DFT results

Formula & Space group & Case & measured & Method & Remark & Result \\
\hline
Ba2O6TaTi & Fm-3m & 3 GPa & - & WC & - & density of states within about 0.2 eV of the Fermi energy 0.205 states/eV per atom \\
MoO6W & - & free-standing 2D crystal, biaxial in-plane strain ε = +0.8% & - & HSE06 & - & computed lowest direct bandgap 3.956 eV; hole effective mass mh* harmonically averaged over directions 1.129 m0; E_strained − E_unstrained 1.007 meV atom⁻¹; mean in-plane 2D stress (positive = tensile) 1.545 N/m \\
AgIMg2O6 & R3 & - & - & HSE06 & - & strong-absorption onset (α = 10 μm⁻¹) 5.302 eV; reflectivity R(λ = 589 nm) 9.977 %; 589 nm refractive index 1.923; imaginary part of the refractive index at 589 nm 0.000; 193 nm refractive index 2.071; imaginary part of the refractive index at 193 nm 0.344 \\
zinc sulfide & P63mc & ε_[1-100] = +1.5%, uniaxial & unstrained ZnS (16-layer polytype, P63mc): volume 19.78 Å³/atom (diffraction) & r2SCAN & - & V/N 20 Å³/atom \\
MnGeSe4 & C2/m & - & - & PBEsol+DMFT & - & largest long-lived d-shell local moment in the paramagnetic state 3.358 μB; largest instantaneous d-shell magnetic moment 3.582 μB \\
CoIrMgSn & F-43m & - & - & rSCAN & - & V/N 15 Å³/atom \\
Hf4Mo & C2/m & - & - & HSE06 & - & density of states within about 0.2 eV of the Fermi energy 0.759 states/eV per atom; ΔE relative to R-3m 9.48 meV atom⁻¹ \\
MgPb3S6Sn2 & P3m1 & - & - & LDA & doubtful: it includes the strain energy of another functional's geometry & formation energy -0.7 eV per atom \\